We ran AMSET (on r²SCAN's bands) on wurtzite GaN (P63mc) and found that its mobility of electrons in the cell is 1656.9 cm²/(V s) and its mobility of holes in the cell is 81.7 cm²/(V s). We ran r²SCAN+rVV10 on the (10-11) surface of YV6Sn6 (P6/mmm, hexagonal) and found that its surface energy is 1.8 J/m2. When chalcopyrite LiInSe2 (I-42d) is calculated with HSE, the volume is 26 Å³/atom. We ran diffusion Monte Carlo on cohesion (with LDA's fixed nodes, against r²SCAN) on SrCa2Sb2 (P-3m1, trigonal) and found that its correction by diffusion Monte Carlo to the cohesive energy is -0.13 eV per atom. We ran r²SCAN on Ca6Au5 (Immm, orthorhombic) and found that its theoretical band gap is 0.0 eV. When the (211) surface of TaOs3 (Pm-3m, cubic) is calculated with r²SCAN, the work function is 4.7 eV. We ran HSE on SrS3 (Aea2, orthorhombic) and found that its theoretical least direct gap is 2.13 eV, its density is 3.00 g/cm³ and its energy above competing phases is 40 meV/atom. When CuNbO3F (P-1, triclinic) is calculated with r²SCAN+U, the shear modulus is 45 GPa and the Young's modulus is 117 GPa. We ran HSE on CdCN2 (R-3m, rhombohedral) and found that its theoretical band gap is 3.6 eV. We ran r²SCAN on SiF4 (I-43m) and found that its volume is 15 Å³/atom. In experiments on it, the volume is 15.83 Å³/atom (diffraction). We ran r²SCAN on Ag2BeSiS4 (Pc, monoclinic) and found that its bulk modulus is 73 GPa. We ran r²SCAN on MnNi3Ga (Immm, orthorhombic) and found that its shear modulus is 76 GPa and its Young's modulus is 199 GPa. We ran PBEsol+DMFT at 600 K with a fixed double counting on GdFe2B2 (I4/mmm, tetragonal) and found that its magnetic ions' share of the states at the poorer edge of the gap by DMFT, taken as 0 if there is no gap or a wide band sets it is 0.00 % and its mean lasting moment of the Fe atoms by DMFT is 0.69 μB. We ran spin-polarised G0W0@r²SCAN (with r²SCAN+U's spin-orbit coupling added) on CrGeSbO6 (P4_2nm, tetragonal) (start: r²SCAN) and found that its band gap by G0W0 from r2SCAN with spin-orbit coupling is 3.37 eV, its splitting of the conduction edge between the spins by G0W0 from r2SCAN with spin-orbit coupling is 0.00 eV and its margin from the conduction edge up to the lowest empty d level by G0W0 from r2SCAN with spin-orbit coupling is 0.72 eV. We ran r²SCAN on Ca3Pd4Si4 (Immm, orthorhombic) and found that its density is 5.15 g/cm³, its energy above competing phases is 18 meV/atom, its cohesive energy is 4.57 eV/atom and its states at Fermi level is 0.40 per eV per atom. We ran HSE on Mg2Ga2Te5 (P-3m1, trigonal) and found that its theoretical least direct gap is 0.70 eV and its theoretical band gap with spin-orbit coupling is 0.43 eV.